Calculated properties

crystal  symmetry  case  functional  remark  result  expt.
ZnAl  I4_1/amd  -  r2SCAN  -  ab-plane electron-phonon resistivity at room temperature 3.340 μΩ-cm; e-ph resistivity at room temperature (I ∥ c) 3.918 μΩ-cm; electron-phonon interaction constant lambda 0.433; electron mean free path (EMFP) at room temperature 18.15 nm  -
MnV3Ti2  R-3m  -  HISS  without LO-TO splitting  highest phonon wavenumber at q = 0 (without LO–TO splitting) 345 cm-1  -
RhNaRb2I4Br2  C2/m  P = 1 GPa  r2SCAN  -  cell length a 13.16 Å; b-axis lattice constant 7.731 Å; c-axis length 7.012 Å; ρ_calc 4.574 g/cc; average nearest-neighbor distance ⟨dNN⟩ 2.787 Å; shortest bond length from Rb to its first coordination sphere 3.372 Å  -
In2Zn2Ag2Se3S3  P1  -  r²SCANh  -  calculated energy gap 1.26 eV  -
Hg2AsI2  P-1  P = 4 GPa  LDA  -  calculated energy gap 0.78 eV  -
Sn2Rh  I4/mcm  -  MS-B86bl  -  atomic volume 19.6 Å^3/atom  volume = 19.25 Å³/atom (diffraction)
Nb7Ta2  C2/m  -  r²SCAN+SOC  -  calculated energy gap 0.00 eV  -
WB2  R-3m  -  PBEsol  -  lowest q = 0 optical phonon frequency ν_opt (minus sign if imaginary) 139.5 cm-1  -
KNaTiF6  P312  +3% biaxial strain in the (10-10) plane  r2SCAN  -  lowest q = 0 optical phonon frequency ν_opt (minus sign if imaginary) 62.33 cm-1; average ε∞ 1.935; direction-averaged n(0) 1.391  -
MnTe  F-43m  on the lattice of MgTe  HSE06  without LO-TO splitting  highest phonon wavenumber at q = 0 (without LO–TO splitting) 172 cm-1  MnTe (F-43m): highest zone-centre phonon = 190 cm⁻¹ (film, 17 K, Raman scattering)
RhFe2V  I4/mmm  -  BEEF-vdW  doubtful  mean density of states in a window of roughly ±0.2 eV centred on EF 1.076 states/eV per atom; avg. Fermi velocity vF 2.668 10⁵ m/s; spin polarisation near the Fermi level -58.35 %; maximum local spin moment 2.469 μB  -
cubic Si3N4  -  -  r2SCAN  without LO-TO splitting  highest phonon wavenumber at q = 0 (without LO–TO splitting) 983 cm-1  Si3N4 (P63/m): highest zone-centre phonon = 1047 cm⁻¹ (Raman)
In2BiRbI6  R3  -  HSE06  -  elastic stiffness constant C33 11.19 GPa; elastic stiffness constant C44 3.69 GPa; VRH Poisson's ratio 0.408; polycrystalline longitudinal sound velocity 1.690 km/s; speed of sound (shear waves, polycrystal) 0.666 km/s; θD from elastic constants 60.90 K  -
Mo2Ge  P-31m  -  PBEsol  doubtful: it relaxed to a cell whose proportions differ from the given one's by over 8%  atomic volume 18.1 Å^3/atom  -
SnCl3  C2/m  -  HSE06+D3  -  atomic volume 37.6 Å^3/atom  -
Cu3ScY2O6  C2/m  -  PBEsol  doubtful: it relaxed to a cell whose proportions differ from the given one's by over 8%  bulk modulus K 134 GPa  -
ZnCaOS  P6_3mc  -1.5% axial strain in the [11-20] direction  r²SCAN+D3(BJ)  without LO-TO splitting  highest phonon wavenumber at q = 0 (without LO–TO splitting) 632 cm-1  -
CdZn3S4  P-4m2  -  PBEsol  -  lowest q = 0 optical phonon frequency ν_opt (minus sign if imaginary) 55.34 cm-1; average ε∞ 6.201; direction-averaged n(0) 2.490; Δn (ne − no) 0.014  -
Al5GaN6  P31m  -  PBEsol  -  CBM effective mass 0.29 mₑ  -
TiZr3S8  P1  -  PBEsol  -  highest zone-center phonon frequency of the computed cell 399.2 cm-1; E_mix (ref. TiS2 and ZrS2, both P21/c) 12.21 meV/atom  -
AlPd2Hf  P6_3/mmc  -  PET-MAD-S 1.6 (machine-learned potential)  -  ΔHf -0.85 eV atom⁻¹  -
Sn2Cu2Ba  C2/m  -  SG4  -  atomic volume 23.1 Å^3/atom  -
CuIn3Sb2Te2  P-4m2  -1% uniaxial strain along [100]  r2SCAN  -  strain energy per atom 0.621 meV/atom; uniaxial stress (tension positive) -0.609 GPa  -
AlAsO4  I-4  -  r2SCAN  -  ρ_calc 2.806 g/cc; average nearest-neighbor distance ⟨dNN⟩ 1.693 Å; cell length a 5.093 Å; c-axis length 7.570 Å; average distance from the As site to its 4 nearest neighbors 1.682 Å  AlAsO4 (P3121): density = 3.25 g/cm³
K3Na3Sb2AsH3  R3  -  optB88-vdW  -  CBM effective mass 0.21 mₑ  -
Pd3Pt6ScY2  C2/m  +1.5% biaxial strain parallel to (010)  PBEsol  without LO-TO splitting  highest phonon wavenumber at q = 0 (without LO–TO splitting) 212 cm-1  -
CaHOBr  P63mc  -  LAK  -  atomic volume 17.5 Å^3/atom  -
LiKCsSb  R3m  -  HSE06  -  ΔHf -0.48 eV atom⁻¹  -
InScGaN3  P2/m  -  MACE-MPA-0 (machine-learned potential)  -  lowest q = 0 optical phonon frequency ν_opt (minus sign if imaginary) -129.5 cm-1  -
Mg2SiO4  Cmc2_1  -  PET-MAD-S 1.6 (machine-learned potential)  -  atomic volume 8.7 Å^3/atom  Mg2SiO4 (Pnma): volume = 10.37 Å³/atom (diffraction)
LuOH  R-3m  -  HSE06  -  ΔHf -2.35 eV atom⁻¹  -
Zn2Ti  P-62m  at the lattice parameters of ScZn2  r²SCAN+SOC  doubtful: the average over energy may be far from the value at the Fermi level itself, and can even change the other way  mean density of states in a window of roughly ±0.2 eV centred on EF 0.635 states/eV per atom  -